Computed values

Calculations on C26H18Mn4N20O10 in P-1 with HSE06 hybrid DFT yield a calculated least direct gap of 0.41 eV.
With HSE06 hybrid DFT, we obtain for CaNpCl6 in R-3 a calculated least direct gap of 3.56 eV.
Calculations on C12H20N2O in P21 with HSE06 hybrid DFT yield a calculated least direct gap of 4.26 eV and a calculated band gap with spin-orbit coupling of 4.23 eV.
Calculations on pentafluorophenylsilver (AgC6F5) in Cmcm with GW (G0W0 from r2SCAN) yield a calculated least direct gap of 5.39 eV, a quasiparticle weight at valence top of 0.79, a quasiparticle weight at conduction bottom of 0.81, a calculated band gap with spin-orbit coupling of 4.81 eV and a calculated least direct gap with spin-orbit coupling of 5.37 eV.
Calculations on CaFeOSe in Cmc21 with HSE06 hybrid DFT yield a calculated least direct gap of 3.10 eV. In experiments on it, the band gap is 2.11 eV (polar orthorhombic layered polymorph (Cmc21), powder, diffuse reflectance UV-visible spectroscopy).
Calculations on Zr3Sn2Se8 in C2/m with r2SCAN+rVV10 yield a calculated least direct gap of 0.88 eV and a calculated band gap with spin-orbit coupling of 0.58 eV.
With HSE06 hybrid DFT, we obtain for RbLiBeF4 in P63 a calculated least direct gap of 9.24 eV and a calculated band gap with spin-orbit coupling of 9.19 eV.
Calculations on C11H12N4 in C2/c with r2SCAN+rVV10 yield a calculated least direct gap of 3.88 eV.
With HSE06 hybrid DFT, we obtain for SrRh2(P2O7)2 in P-1 a calculated least direct gap of 3.54 eV and a calculated band gap with spin-orbit coupling of 3.46 eV.
Calculations on Na2TiVO5 in Cmc21 with HSE06 hybrid DFT yield a calculated least direct gap of 3.32 eV.
With HSE06 hybrid DFT, we obtain for LiZnAlF6 in P-31c a calculated least direct gap of 8.45 eV and a calculated band gap with spin-orbit coupling of 8.43 eV.
Calculations on C3H4LiN7O in P-1 with GW (G0W0 from r2SCAN) yield a calculated least direct gap of 7.47 eV, a quasiparticle weight at valence top of 0.81 and a quasiparticle weight at conduction bottom of 0.82.